First-principles data

formula  space group  system  method  remark  result  lab value
RuCoTiSi6  Imm2  -  SevenNet-l3i5 (machine-learned potential)  -  bulk modulus 142 GPa  -
AgAlS2  P3m1  uniaxial [1-100] strain of -1%  PBE+D3(BJ)  -  mean electron mass 0.20 m_e  -
HgZn4Se3Te2  R3m  -  SevenNet-l3i5 (machine-learned potential)  -  volume 27.3 Å³/atom  -
MgSnAs2  R3m  -  DFT-PBEsol  -  volume 27.6 Å³/atom  -
KMnP  P4/nmm  (001) biaxial strain, ε = -1.5%  DFT-PBE  not the ground state  lattice constant a 3.737 Å; lattice constant c 10.79 Å; density 2.756 g/cm³; mean distance to the nearest neighbour 2.602 Å; shortest distance from Mn to its first shell of neighbours 2.279 Å; longest distance from Mn to its first shell of neighbours 2.279 Å  unstrained KMnP (P4/nmm): a = 4.235 Å (powder, 12 K, neutron diffraction)
Cu2InAlO4  P-3m1  -  DFT-r2SCAN  -  shear modulus (Hill average) 52.24 GPa; Young's modulus (Hill average) 141.1 GPa; elastic constant C11 211.2 GPa; elastic constant C12 91.79 GPa; elastic constant C13 109.9 GPa  -
InGa6As7  R3m  -  PET-MAD-S 1.6+D3(BJ) (machine-learned potential)  -  volume 23.2 Å³/atom  -
ScNbO4  P-4m2  -  MACE-MPA-0 (machine-learned potential)  -  volume 10.9 Å³/atom  -
BiSe  Fm-3m  -  DFT-PBE  -  volume 29.2 Å³/atom  volume = 26.87 Å³/atom (diffraction)
ordered W0.5Mo0.5S2  -  atomically thin sheet, biaxial in-plane strain ε = +2%  DFT-r2SCAN  -  energy relative to the unstrained cell 12.21 meV/atom; mean in-plane stress, positive in tension 3.392 N/m  -
NbVO5  Cm  (010) biaxial strain, ε = -1.2%  DFT-PBEsol  -  volume 12.8 Å³/atom  -
FeNi2TeO6  R3  +2% biaxial strain in the (0001) plane, other dimensions held  DFT-PBE  not the ground state  mean in-plane stress, positive in tension 7.248 GPa  -
Pt  -  -  LAK  -  volume 16.1 Å³/atom  volume = 15.08 Å³/atom (diffraction)
SnO  Pmn21  -  DFT (LDA)  -  hole mass (harmonic mean over directions) 0.851 m_e  -
NbPO5  P4/nmm  -  RPBE  -  volume 13.1 Å³/atom  NbPO5 (P4/n): volume = 11.97 Å³/atom (298 K, diffraction)
anti-Ruddlesden-Popper Sr4P2O  I4/mmm  -  DFT (LDA)  -  hole mass (harmonic mean over directions) 0.560 m_e  -